Computed values

At the SevenNet-l3i5 (machine-learned potential) level, AuCu3Sn4 (P2/m, no. 10) shows a mean atomic volume of 20 A^3/atom. According to EAM (force field), TiMo (Cmmm, no. 65) (remark: doubtful: it relaxed to a cell whose proportions differ from the given one's by over 8%) has a mean atomic volume of 17 A^3/atom. According to PET-OMat-S (machine-learned potential), CuAgBr2 (R3m, no. 160) (-2% [0001] uniaxial strain) has a mean atomic volume of 27 A^3/atom. At the PET-MAD-S 1.6 (machine-learned potential) level, AlSc2N3 (I4/mmm, no. 139) shows a mean atomic volume of 10 A^3/atom. According to PET-OMat-S (machine-learned potential), alpha-GaPO4 (P3121, no. 152) has a mean atomic volume of 14 A^3/atom. In experiments on it, the volume is 12.74 Å³/atom (293 K, diffraction). According to DFT (PBEsol), Pb6S5Se (P-6m2) has a mean atomic volume of 32 A^3/atom. At the PET-OMat-S (machine-learned potential) level, TiTaCo3Al3 (P-4m2) shows a mean atomic volume of 14 A^3/atom. According to PBE+D3(BJ), Re3S4Cl (P-1, no. 2) has a mean atomic volume of 20 A^3/atom. According to GFN1-xTB (tight binding), Ti5HfCN5 (Cm) (-1% uniaxial strain along [100]) has a mean atomic volume of 9 A^3/atom. At the PET-MAD-S 1.6 (machine-learned potential) level, Ti4AlC2Bi (P-6m2, no. 187) shows a mean atomic volume of 15 A^3/atom. According to DFT (PBEsol), HfCoIr2Si4 (Pm) (-1.5% biaxial strain in the (001) plane) has a mean atomic volume of 14 A^3/atom. According to PET-MAD-S 1.6 (machine-learned potential), MgSiN2 (P3m1, no. 156) has a mean atomic volume of 11 A^3/atom. At the r2SCAN meta-GGA level, Ga7Te10 (R32, no. 155) (-1.2% [1-100] uniaxial strain) shows a mean atomic volume of 32 A^3/atom. As measured, unstrained Ga7Te10 (R32) has a volume of 31.10 Å³/atom (diffraction). At the PET-OMAD-S+D3(BJ) (machine-learned potential) level, Cd3STe2 (P3m1, no. 156) shows a mean atomic volume of 30 A^3/atom. According to DFT (PBEsol), ScCu2 (I4/mmm, no. 139) (P = 2.5 GPa) has a mean atomic volume of 14 A^3/atom. At the DFT (PBE) level, cubic perovskite PbZrO3 shows a mean atomic volume of 15 A^3/atom. As measured, PbZrO3 (Pbam) has a volume of 14.25 Å³/atom (300 K, diffraction). At the CHGNet 0.3.0 (machine-learned potential) level, Ga3NO3 (R-3m, no. 166) (+2% [11-20] uniaxial strain) shows a mean atomic volume of 11 A^3/atom. At the SevenNet-0 (machine-learned potential) level, Na3RbF4 (Pm-3m) shows a mean atomic volume of 16 A^3/atom. At the GFN1-xTB (tight binding) level, ordered Ge0.5Si2.5N4 (Pm, no. 6) (-4.5% biaxial strain parallel to (001)) shows a mean atomic volume of 11 A^3/atom. According to DFT (PBE), HfGeSi4N8 (I-4) has a mean atomic volume of 11 A^3/atom. At the r²SCAN+D3(BJ) level, In8TeS3Se4 (P3m1, no. 156) (+2% [1-100] uniaxial strain) shows a mean atomic volume of 29 A^3/atom. According to SevenNet-l3i5+D3(BJ) (machine-learned potential), MgZnHgTe3 (Imm2, no. 44) (+2% biaxial strain parallel to (001)) has a mean atomic volume of 32 A^3/atom. According to rev-vdW-DF2, Sn2SbNbO6 (Pmm2, no. 25) has a mean atomic volume of 16 A^3/atom. At the DFT (PBE) level, In3Cu5O4 (C2/m, no. 12) (P = 20 GPa) shows a mean atomic volume of 12 A^3/atom.